First-principles data

DFT (PBEsol) gives monoclinic Al6WZr [C2/m] ((001) plane strained biaxially by +2%) a maximum distance from W to its first-shell neighbors of 2.941 Å and an out-of-plane strain ε_⊥ for the (001) orientation of -1.292 %.
DFT (PBEsol) gives hexagonal germania (under uniaxial strain of +1.5% in the [1-100] direction) a strain energy of 0.303 meV/atom and a uniaxial tensile stress (negative in compression) of 0.656 GPa.
DFT (PBE) predicts that tetragonal SnInAg9Au [P4mm] (under uniaxial strain of -1% in the [001] direction) has a density of electronic states g(E) within roughly 0.4 eV on either side of the Fermi level of 0.293 states/eV per atom, a strain energy of 0.160 meV/atom and a uniaxial tensile stress (negative in compression) of -0.393 GPa.
MACE-MPA-0 (machine-learned potential) gives orthorhombic Sn3S2Se [Immm] an E_form of -0.41 eV per atom.
MACE-MPA-0 (machine-learned potential) predicts that cubic iron [Im-3m] (Fmmm symmetry prior to relaxation) has a volume of 11.9 Å3/atom. Experiment gives it a volume of 11.78 Å³/atom (diffraction).
GW (G0W0@PBE) gives monoclinic MoWS2Se2 [Pm] ((001) plane strained biaxially by -1.5%) (remark: doubtful) a calculated minimum vertical band gap of 1.706 eV. Experimentally, MoWS2Se2 (alloy, P63/mmc) has an optical gap of 1.74 eV (nanostructure, UV-Vis absorbance).
PET-OMAD-S (machine-learned potential) predicts that rhombohedral magnesium germanium nitride [R3m] (ε_biax = +2% in the (0001) plane, all other strains zero) has a strain energy of 10.05 meV/atom and an average in-plane stress (σ_xx + σ_yy)/2 (tensile > 0) of 6.347 GPa.
DFT (LDA) gives stannite ZnCu2GeTe4 ((001) plane strained biaxially by +2.4%) a volume of 26.1 Å3/atom.
WC predicts that 2H-SiGe (under uniaxial strain of +1.2% in the [11-20] direction) has a calculated minimum vertical band gap of 0.254 eV.
DFT (r2SCAN) predicts that Nb2CAs MAX phase ((0001) plane strained biaxially by +2.4%) has a volume of 14.8 Å3/atom.
DFT (PBEsol) predicts that hexagonal PdNi [P-6m2] has a B_0 of 206 GPa.
DFT (PBE) predicts that K2TaSbO6 [Fm-3m] has a ρ of 6.095 g cm⁻³, a nearest-neighbor distance averaged over all atoms of 2.173 Å, an a of 8.040 Å and an average nearest-neighbor distance at the 3-coordinate K site of 2.842 Å.
DFT (PBE) predicts that tetragonal Tl2V3Ti3C2 [P-4m2] has a volume of 14.5 Å3/atom.
DFT (PBE) gives tetragonal FePt [P4/mmm] (with the lattice vectors of NiFe) a magnetic moment per atom of 1.46 Bohr magnetons per atom. When unstrained Fe0.5Pt0.5 (alloy, Fm-3m) is measured, the saturation moment per atom is 1.48 μB (4.2 K, magnetization).
DFT (PBE) gives orthorhombic IrRu3O8 [Cmmm] (remark: without LO-TO splitting) a maximum zone-center phonon frequency (no LO-TO splitting) of 687 cm-1.
WC gives cubic Al2NiLi [Fm-3m] (external pressure of 8 GPa) (remark: without LO-TO splitting) a maximum zone-center phonon frequency (no LO-TO splitting) of 522 cm-1.